- Heusler TiFe2Sn (Fm-3m), +0.5% biaxial strain in the (001) plane: DFT-PBEsol volume 13.4 Å³/atom [measured: unstrained TiFe2Sn (Fm-3m): volume = 13.96 Å³/atom (diffraction)]
- Cu2Mn2AsSb (P4mm), +1.2% uniaxial strain along [001]: DFT-PBEsol (remark: not the ground state) lattice constant a 3.773 Å, lattice constant c 6.398 Å, density 7.907 g/cm³, mean distance to the nearest neighbour 2.542 Å, shortest distance from Mn to its first shell of neighbours 2.442 Å, longest distance from Mn to its first shell of neighbours 2.923 Å
- WVS₄, 2D sheet: DFT-PBE lattice constant a 3.188 Å, lattice constant b 5.535 Å, mean distance to the nearest neighbour 2.374 Å, height between the outermost atoms 3.048 Å, shortest distance from V to its first shell of neighbours 2.357 Å, longest distance from V to its first shell of neighbours 2.388 Å
- antiperovskite Y₃InC, (110) biaxial strain, ε = -1.2%: DFT-PBEsol volume 22.6 Å³/atom
- BaSrHf₂O₆ (Fm3̄m): DFT (LDA) calculated band gap 3.59 eV
- InGa₂P₃ (P6₃mc): SevenNet-l3i5 (machine-learned potential) elastic constant C44 29.41 GPa, Poisson's ratio (Hill average) 0.268, Vickers hardness (empirical estimate) 5.215 GPa, longitudinal speed of sound in a polycrystal 5.079 km/s, transverse speed of sound in a polycrystal 2.859 km/s, elastic Debye temperature 334.3 K
- LiBa3N (P63/mmc): DFT-r2SCAN lattice constant a 8.272 Å, lattice constant c 6.872 Å, density 3.530 g/cm³, mean distance to the nearest neighbour 2.996 Å [measured: a = 8.182, c = 6.922 Å (powder X-ray diffraction)]
- MoSnSe4 (Imma): MACE-MPA-0 (machine-learned potential) shear modulus (Hill average) 12.82 GPa, Young's modulus (Hill average) 33.01 GPa, Poisson's ratio (Hill average) 0.288, longitudinal speed of sound in a polycrystal 2.759 km/s, transverse speed of sound in a polycrystal 1.506 km/s, elastic Debye temperature 168.8 K
- SrPbO₂ (R3̄m), under an applied pressure of 4 GPa: DFT-PBEsol elastic constant C33 176.4 GPa, elastic constant C44 69.47 GPa
- gamma-indium monoselenide, +1.6% [112̄0] uniaxial strain, lateral dimensions fixed: DFT (LDA) (remark: doubtful: it includes the strain energy of another functional's geometry) energy relative to the unstrained cell 4.658 meV/atom
- CdSbTe₃ (C2/m): PET-OMat-S (machine-learned potential) (remark: doubtful: it includes the strain energy of another functional's geometry) formation energy -0.02 eV/atom
- M'-lutetium tantalate, under uniaxial strain of -1% in the [010] direction: DFT-PBE calculated smallest direct gap 4.356 eV
- SbBP₂ (P3m1): PBE+D3(BJ) density of states within about 0.4 eV of the Fermi level 0.220 states/eV per atom
- Hf4CN3 (I4/mmm): MACE-MPA-0 (machine-learned potential) volume 11.8 Å³/atom
- CaCd2As2 (P-3m1), -1.5% biaxial strain in the (0001) plane, other dimensions held: HSE06@PBE calculated band gap 0.90 eV
- PdZnPb8 (C222): DFT-PBEsol volume 27.4 Å³/atom